tetragonal MgBeGe2As4 (I-4) was studied in r2SCAN+rVV10, where its maximum directional lattice thermal conductivity at 300 K from the Boltzmann transport equation with r2SCAN equals 24.33 W/m·K. Ag2Au2In (C2/c) was studied in r2SCAN, from the Fermi surface, where its average unscreened plasma frequency equals 6.99 eV. In experiments on Rb2Te3 (Pnma), the volume is 40.83 Å³/atom (diffraction). Within r2SCAN+rVV10, orthorhombic Rb2Te3 (Pnma) is found to have an average volume per atom of 40.1 Å³/atom. Within r²SCAN, monoclinic Li2Er2B2TeO10 (P2_1/c) is found to have a crystal density of 5.79 g/cm³ and an energy above the convex hull of competing phases of 34 meV/atom. murdochite-type Ni6MnO8 (Fm-3m) was studied in Boltzmann equation in r2SCAN+U, where its relative contribution of phonon coherences to the lattice thermal conductivity at 300 K (BTE, r2SCAN+U) equals 2.95 % and its average frequency-normalised phonon broadening at 300 K from r2SCAN+U Boltzmann transport calculations equals 1.59 %. orthorhombic RbBePO4 (rubidium beryllium phosphate) (Pna2_1) was studied in TASK, where its calculated E_g,dir^TASK − E_g,fund^TASK equals 0.00 eV. Within r²SCAN, tetragonal ordered Mg1.5Hg0.5Au (P4/mmm) is found to have an ω_p,mid/ω_p,max (principal values) of 1, a solar absorptance of a flat surface of 12 %, a visible light transmission (VLT) at 10 nm film thickness of 24 %, a −ε_1/ε_2 at 633 nm of 2.85, a reflectance (633 nm) of 89 % and a difference in reflectivity between polarization directions at a wavelength of 633 nm of 0 points. Within r2SCAN+U, PbMn4O8 (C2/m) is found to have an average volume per atom of 11.2 Å³/atom. L10 NiPt was studied in Meep, on r2SCAN, where its wire-grid extinction ratio (ER) at λ = 365 nm equals 25.8 dB and its WGP transmission T (λ = 365 nm) equals 69 %. The (103) surface of Tb2Al (Pnma) was studied in r²SCAN, where its γ_surf equals 1.22 J/m^2. tetragonal La2InSb4 (P-4m2) was studied in r2SCAN+rVV10, where its crystal density equals 6.80 g/cm³, its energy above the convex hull of competing phases equals 18 meV/atom, its atomisation energy per atom equals 4.10 eV atom⁻¹ and its density of states at the Fermi level equals 0.25 per eV per atom. Measurements on Ag4HgGe2S7 (Cc) find a volume of 22.32 Å³/atom (diffraction). Within r2SCAN+rVV10, Ag4HgGe2S7 (Cc) is found to have an average volume per atom of 22.2 Å³/atom. Within r²SCAN, a (110) slab of monoclinic Ba4UN4 (C2) is found to have a γ_surf of 0.31 J/m^2. The (210) surface of RhTe2 (Pa-3) was studied in r²SCAN, where its γ_surf equals 0.55 J/m^2. Within r²SCAN, the (001) surface of Zr3Ru (Cmcm) (remark: perhaps lowered by a distortion) is found to have a γ_surf of 1.66 J/m^2. Within r2SCAN+rVV10, Sc11Rh4In9 (Cmmm) is found to have a crystal density of 6.58 g/cm³, an energy above the convex hull of competing phases of -2 meV/atom, an atomisation energy per atom of 4.65 eV atom⁻¹ and a density of states at the Fermi level of 0.44 per eV per atom. Within HSE06, CaSc2O4 (Pnma) is found to have a calculated E_g of 5.22 eV. Within HSE06, orthorhombic BeGeN2 (Pna2_1) is found to have a magnetization M of 0.00 μ_B/atom. Within r²SCAN, filled skutterudite SrFe4Sb12 (NSP calculation) is found to have a crystal density of 7.67 g/cm³, an atomisation energy per atom of 3.06 eV atom⁻¹ and a density of states at the Fermi level of 1.245 per eV per atom. Within G0W0 from r2SCAN, rhombohedral SrLaSn6 (R-3m) is found to have an inelastic lifetime τ of 2 eV electrons in the G0W0 approximation of 14.0 fs, a G₀W₀ IMFP for 2 eV electrons of 1.9 nm, a G₀W₀ IMFP for 5 eV electrons of 0.6 nm, a G0W0 hole lifetime at 2 eV of 7.9 fs and a hole IMFP at 2 eV (G0W0) of 4.1 nm. Within Boltzmann equation in the hybrid HSE06, with Se's mass set to 127.6, wurtzite magnesium selenide (P6_3mc) (temperature: 300, mass of: Se, mass: 127.6) is found to have a direction-averaged lattice thermal conductivity κ_lat at 300 K from the HSE06 phonon BTE with one element's atomic mass altered of 21.73 W/m·K, a phonon thermal conductivity κ_ph in the best heat-conducting direction at 300 K from HSE06 Boltzmann transport, with the mass of one atomic species altered of 24.88 W/m·K, a phonon thermal conductivity κ_ph in the lowest-κ direction at 300 K, from the Boltzmann equation with the HSE06 hybrid functional and a modified mass for one element of 20.15 W/m·K, a ratio of maximum to minimum directional lattice thermal conductivity at 300 K from the Boltzmann transport equation with HSE06 and a modified atomic mass for one element of 1.23, a HSE06-BTE mean phonon thermal conductivity κ_ph at 300 K with no isotope disorder and the mass of one element substituted of 24.22 W/m·K and a mean relative phonon linewidth at 300 K (BTE, HSE06, one element's mass changed) of 0.82 %. orthorhombic Y2Rh3Sn5 (Cmc2_1) was studied in r²SCAN, where its phonon-limited electrical resistivity at 300 K in the lowest-resistivity direction equals 18.69 uOhm cm. V2O3 (C2/c) was studied in HSE06, where its Λ_50 at 300 K (phonon BTE, HSE06) equals 47.4 nm, its four-phonon scattering fraction for heat-carrying phonons at 300 K (BTE, HSE06) equals 2.4 % and its Δκ_L/κ_L from natural to isotopically pure composition (HSE06, 300 K) equals 0.06 %. Within r²SCAN, orthorhombic Y4TlS2 (Cmcm) is found to have a ΔE_f of -1.51 eV atom⁻¹.